First-principles data

HSE06 run on rock-salt ZnO (space group Fm-3m), -1.5% uniaxial strain along [001] finished: volume per atom = 9.7 Å^3/atom; vs measured: unstrained ZnO (P63mc): volume = 11.90 Å³/atom (293 K, diffraction)
PET-OMAD-S (machine-learned potential) run on SrAg2Si2 (space group I4/mmm) finished: volume per atom = 19.5 Å^3/atom; vs measured: volume = 20.11 Å³/atom (diffraction)
r²SCAN run on Mo4CrMn3 (space group P4/mmm) (remark: doubtful) finished: net magnetic moment μ = 0.59 μB/atom
PET-OMat-S (machine-learned potential) run on Cu4CdHgI8 (space group Amm2) finished: K0 = 17 GPa